| crystal | symmetry | case | method | remark | result | observed |
|---|---|---|---|---|---|---|
| YInSe3 | R3c | - | r²SCAN | - | effective mass of electrons 0.33 mₑ | - |
| ZrSSe | P2/m, monoclinic | two-dimensional crystal, 3 ML | HSE06+D3 | - | computed Eg^dir 1.379 eV | - |
| LaYNb₂O₈ | I4̄, tetragonal | - | r²SCAN | doubtful | effective mass of electrons 3.33 mₑ | - |
| In2Ga4Te3Se3 | Cm | - | MACE-MPA-0+D3(BJ) (machine-learned potential) | - | lowest optical phonon frequency at Γ (imaginary shown as negative) 39.02 cm⁻¹ | - |
| Au₄Cu₄Sn | I4/m, tetragonal | - | PET-OMAD-S (machine-learned potential) | doubtful: it relaxed to a cell whose proportions differ from the given one's by over 8% | C44 26.04 GPa; Poisson's ratio (Voigt–Reuss–Hill average) 0.432; longitudinal sound velocity vl (polycrystalline) 3.296 km/s; vt (polycrystal) 1.137 km/s; Debye temperature ΘD from the average sound velocity 155.1 K | - |
| MgCd₄O₅(100) surface | I4̄, tetragonal | 7.8 Å thick | SevenNet-l3i5 (machine-learned potential) | - | surface energy σ 1.3 J m⁻² | - |
| SrY₂O₄ | Cmcm, orthorhombic | substitutional Ca on the Sr site, on 1 of 4 sublattice sites | HSE12s | - | computed widest gap in the density of states around EF 4.976 eV; computed gap between the highest occupied and lowest unoccupied levels 4.976 eV | undoped SrY2O4 (Pnma): band gap = 6.1 eV (vacuum-ultraviolet reflectance) |
| Ga₂Al₃PAs₄ | Imm2, orthorhombic | - | r²SCAN | - | effective mass of electrons 0.19 mₑ | - |